Calculated properties

PBEsol gives beta-tin a density of states within about 0.2 eV of the Fermi energy of 0.471 states/eV per atom, an avg. Fermi velocity vF of 12.84 10⁵ m/s, an elastic stiffness constant C11 of 63.73 GPa, an elastic stiffness constant C12 of 73.65 GPa, an elastic stiffness constant C13 of 33.58 GPa and an elastic stiffness constant C33 of 96.40 GPa. When it is measured, the C11 is 72.3 GPa (β-Sn (white), 300 K), the C12 is 59.8 GPa (tetragonal, single crystal, 298 K), the C13 is 35.78 GPa (β-Sn (white), 300 K) and the C33 is 87 GPa (tetragonal, single crystal, 298 K, adiabatic). PBEsol predicts that Ti4GaC2Bi in P-6m2 (+0.75% uniaxial strain along [0001]) has a density of states within about 0.2 eV of the Fermi energy of 0.479 states/eV per atom. optB88-vdW gives Rh2Ir in P-3m1 (-1.6% biaxial strain in the (0001) plane) a density of states within about 0.2 eV of the Fermi energy of 1.202 states/eV per atom. WC gives rhombohedral Sb in R-3m (remark: doubtful) a density of states within about 0.2 eV of the Fermi energy of 0.076 states/eV per atom. PBEsol predicts that Ti2NiSi in I-4m2 has a density of states within about 0.2 eV of the Fermi energy of 0.961 states/eV per atom and an avg. Fermi velocity vF of 2.137 10⁵ m/s. AM05 gives NiFe in Pm-3m a density of states within about 0.2 eV of the Fermi energy of 1.668 states/eV per atom, an avg. Fermi velocity vF of 2.303 10⁵ m/s, a DOS spin polarization near EF of -81.96 % and a maximum site-projected spin moment of 2.747 μB. When Fe0.5Ni0.5 (alloy, Fm-3m) is measured, the ordered moment is 2.6 μB (for Fe, neutron diffraction and magnetometry). LDA+SOC gives Se (selenium) in Pm-3m a density of states within about 0.2 eV of the Fermi energy of 0.493 states/eV per atom and an avg. Fermi velocity vF of 15.40 10⁵ m/s. vdW-DF-cx gives ReMoS2Se2 in R3m a density of states within about 0.2 eV of the Fermi energy of 0.494 states/eV per atom. PBE gives half-Heusler MnNiSb a density of states within about 0.2 eV of the Fermi energy of 0.240 states/eV per atom, an avg. Fermi velocity vF of 8.220 10⁵ m/s, a DOS spin polarization near EF of 94.93 % and a maximum site-projected spin moment of 3.540 μB. Experiment gives it an ordered moment of 3.85 μB (half-Heusler, for Mn, spin moment only, XMCD sum rules). rSCAN gives Bi2CuNi5 in Amm2 a density of states within about 0.2 eV of the Fermi energy of 0.958 states/eV per atom. PBE gives CdAuYMg in F-43m a density of states within about 0.2 eV of the Fermi energy of 0.513 states/eV per atom and an avg. Fermi velocity vF of 6.360 10⁵ m/s. PBEsol gives SrCu2Sb2 in P4/nmm (+1% biaxial strain in the (001) plane) a density of states within about 0.2 eV of the Fermi energy of 0.310 states/eV per atom, a strain-induced change in total energy of 1.161 meV per atom and an avg. in-plane stress (+ = tension) of 0.952 GPa. r²SCAN gives LaTiO3 (lanthanum titanium trioxide) in P3m1 a density of states within about 0.2 eV of the Fermi energy of 0.416 states/eV per atom, a DOS spin polarization near EF of 100 % and a maximum site-projected spin moment of 0.931 μB. Experimentally, LaTiO3 (orthorhombic perovskite, GdFeO3-type, Pnma) has an ordered moment of 0.57 μB (for Ti, neutron powder diffraction). r²SCAN predicts that Li2Ag3 in I4/mmm (+0.8% biaxial strain in the (001) plane) (remark: doubtful: the k-mesh, or the interpolation on it, may be too coarse) has a density of states within about 0.2 eV of the Fermi energy of 0.266 states/eV per atom. PBEsol predicts that NbTaCN in P3m1 (-1.5% uniaxial strain along [0001]) has a density of states within about 0.2 eV of the Fermi energy of 0.632 states/eV per atom, an avg. Fermi velocity vF of 3.722 10⁵ m/s, a strain-induced change in total energy of 2.241 meV per atom and a uniaxial tensile stress (negative in compression) of -2.696 GPa. LDA gives Li2PbNAs in P4/mmm (-1% biaxial strain in the (001) plane) a density of states within about 0.2 eV of the Fermi energy of 0.481 states/eV per atom, a strain-induced change in total energy of 1.676 meV per atom and an avg. in-plane stress (+ = tension) of -1.776 GPa. PW91 predicts that TaZrC2 in R-3m (+4.5% shear strain between [1-100] and [0001]) has a density of states within about 0.2 eV of the Fermi energy of 0.279 states/eV per atom and an avg. Fermi velocity vF of 7.209 10⁵ m/s. PBE predicts that LaFeO3 (lanthanum orthoferrite) in Pm-3m (at 3 GPa) has a density of states within about 0.2 eV of the Fermi energy of 0.487 states/eV per atom, a DOS spin polarization near EF of -66.01 % and a maximum site-projected spin moment of 2.363 μB. Experimentally, LaFeO3 (Pnma) at ambient pressure has an ordered moment of 4 μB (for Fe, 290 K, neutron powder diffraction). SCAN predicts that WC-type niobium mononitride (+2.25% biaxial strain in the (0001) plane, other dimensions held) has a density of states within about 0.2 eV of the Fermi energy of 0.097 states/eV per atom, a strain-induced change in total energy of 25.92 meV per atom and an avg. in-plane stress (+ = tension) of 16.59 GPa. r²SCAN predicts that BiInCo2 in P21 (at 4 GPa) (remark: doubtful) has a density of states within about 0.2 eV of the Fermi energy of 0.609 states/eV per atom. PBE predicts that TaBGe2 in R3m has a density of states within about 0.2 eV of the Fermi energy of 0.298 states/eV per atom and an avg. Fermi velocity vF of 7.398 10⁵ m/s. r²SCAN gives Si5CGe4 in R3m (+1% uniaxial strain along [1-100]) a density of states within about 0.2 eV of the Fermi energy of 0.043 states/eV per atom, a strain-induced change in total energy of 0.825 meV per atom and a uniaxial tensile stress (negative in compression) of 1.375 GPa. PBE gives Ge2Si in Fm-3m a density of states within about 0.2 eV of the Fermi energy of 0.518 states/eV per atom and an avg. Fermi velocity vF of 11.16 10⁵ m/s. PBE gives AlB4N3P2 in Cm a density of states within about 0.2 eV of the Fermi energy of 0.152 states/eV per atom. PBE predicts that NbTaC2 in P-6m2 (+1.6% biaxial strain in the (0001) plane) has a density of states within about 0.2 eV of the Fermi energy of 0.425 states/eV per atom and an avg. Fermi velocity vF of 6.363 10⁵ m/s. PBEsol gives PdCuAgSb in F-43m a density of states within about 0.2 eV of the Fermi energy of 0.282 states/eV per atom and an avg. Fermi velocity vF of 8.449 10⁵ m/s. LDA predicts that HfWN2 in P-6m2 (at 4 GPa) has a density of states within about 0.2 eV of the Fermi energy of 0.254 states/eV per atom and an avg. Fermi velocity vF of 2.905 10⁵ m/s. PBEsol predicts that PtTi3Si4 in Pm has a density of states within about 0.2 eV of the Fermi energy of 0.632 states/eV per atom. PBEsol gives Fe2NCl in P3m1 (on the lattice of Co2NCl) a density of states within about 0.2 eV of the Fermi energy of 0.961 states/eV per atom, an avg. Fermi velocity vF of 1.834 10⁵ m/s, a DOS spin polarization near EF of -20.59 % and a maximum site-projected spin moment of 2.642 μB. LDA predicts that MnSrSi2 in I4/mmm (at 4 GPa) has a density of states within about 0.2 eV of the Fermi energy of 0.718 states/eV per atom, a DOS spin polarization near EF of -24.76 % and a maximum site-projected spin moment of 1.991 μB. PBE gives fluorite-type cobalt disilicide in Fm-3m (at 3 GPa) a density of states within about 0.2 eV of the Fermi energy of 0.344 states/eV per atom and an avg. Fermi velocity vF of 7.471 10⁵ m/s. LDA predicts that MoGeSi in I4mm (+1.5% biaxial strain in the (001) plane) (remark: doubtful) has a density of states within about 0.2 eV of the Fermi energy of 0.111 states/eV per atom.